Computed values

Formula	Symmetry	Case	experiment	Theory	Remark	Result
HgMg2C3N6	C2/m, #12	-	-	PET-OMAD-S (machine-learned potential)	-	VRH shear modulus G 30.53 GPa; VRH-averaged elastic modulus E 82.61 GPa; Poisson's ratio (Hill) 0.353; v_L (polycrystal) 5.556 km s⁻¹; transverse acoustic velocity v_T in polycrystalline form 2.648 km s⁻¹; Debye temperature from elastic wave velocities 390.2 K
Hf2La2O5Se2	I4/mmm, #139	-	-	SevenNet-0 (machine-learned potential)	-	V/N 19 Å^3/atom
C8H21NO4Se	P-1, #2	-	-	r²SCAN+D3(BJ)	-	calculated min. direct gap 4.603 eV
GaRh2W	I4/mmm, #139	-	-	MACE-MPA-0 (machine-learned potential)	-	VRH shear modulus G 84.03 GPa; VRH-averaged elastic modulus E 227.6 GPa; elastic modulus C11 339.7 GPa; elastic modulus C12 256.3 GPa; elastic modulus C13 205.2 GPa; elastic modulus C33 336.9 GPa
C4H7I2NTe2	Cc, #9	uniaxial strain ε = +2.4% along [001]	-	LDA	-	calculated min. direct gap 1.785 eV
CuAl2	I4/mmm	-	CuAl2 (I4/mcm): bulk modulus 117 GPa (powder, equation of state fit)	HISS	-	bulk modulus B 103 GPa
C18H14O2S2	P-1	-	-	r²SCANh	-	calculated min. direct gap 1.879 eV
TaAl2C2	C2/c, #15	-	-	WC	doubtful: it includes the strain energy of another functional's geometry	formation enthalpy 0.0 eV per atom
FeCoCd	P3m1	-	-	r2SCAN	-	average DOS within approximately ±0.2 eV of the Fermi level 0.853 states/eV per atom; spin polarization ratio near the Fermi energy -64.49 %; largest on-site spin moment 2.923 μB
Ge2H2Cl4	P2_1/c, #14	-	-	LDA	-	V/N 19 Å^3/atom
AlAuBrI3	P1, #1	-	-	PET-OMat-S+D3(BJ) (machine-learned potential)	-	VRH shear modulus G 4.96 GPa; VRH-averaged elastic modulus E 12.91 GPa; Poisson's ratio (Hill) 0.302; v_L (polycrystal) 1.829 km s⁻¹; transverse acoustic velocity v_T in polycrystalline form 0.974 km s⁻¹; Debye temperature from elastic wave velocities 97.88 K
ZrSrF6	Fm-3m, #225	keeping the SrTiF6 lattice	-	TASK	-	calculated min. direct gap 9.188 eV
Zn6Pd2Pt	C2/m, #12	-2.25% (001) biaxial strain	-	SevenNet-l3i5 (machine-learned potential)	-	strain energy 4.589 meV per atom; average of the two in-plane principal stresses (tension taken as positive) -2.235 GPa
IrLaMgGe2	I-4m2, #119	uniaxial strain ε = +2.4% along [001]	-	r2SCAN	-	lattice parameter along the a axis 4.173 Å; c-axis lattice parameter 11.41 Å; mass per unit volume 8.372 g/cm3; avg. NN distance r_NN 2.719 Å; minimum first-shell coordination distance d_min of Ge 2.590 Å; longest Ge–X distance (X = first-shell neighbor) 2.633 Å
AlRh3La2	R-3m, #166	-	-	MACE-MPA-0 (machine-learned potential)	-	VRH shear modulus G 37.91 GPa; VRH-averaged elastic modulus E 102.1 GPa; elastic modulus C11 168.7 GPa; elastic modulus C12 63.72 GPa; elastic modulus C13 81.16 GPa; elastic modulus C33 220.5 GPa
Bi2ScNaO6	R3, #146	-	-	SevenNet-0 (machine-learned potential)	-	elastic modulus C44 39.33 GPa; Poisson's ratio (Hill) 0.306; v_L (polycrystal) 4.516 km s⁻¹; transverse acoustic velocity v_T in polycrystalline form 2.388 km s⁻¹; Debye temperature from elastic wave velocities 325.8 K